DFT results

CdO (space group I4/m, no. 87) / vdW-DF2 / volume 20.7 Å³ per atom [observed: CdO (Fm-3m): volume = 12.95 Å³/atom (diffraction)]
Ca4HgO5 (space group I4/m, no. 87) / DFT (LDA) / volume 13.2 Å³ per atom
LaYRu2Co2B4 (space group C222, no. 21), uniaxial strain ε = +1.5% along [100] / DFT-PBEsol / volume 13.6 Å³ per atom
Zr2TiHfN4 (space group P3m1, no. 156) / DFT (LDA) / volume 10.9 Å³ per atom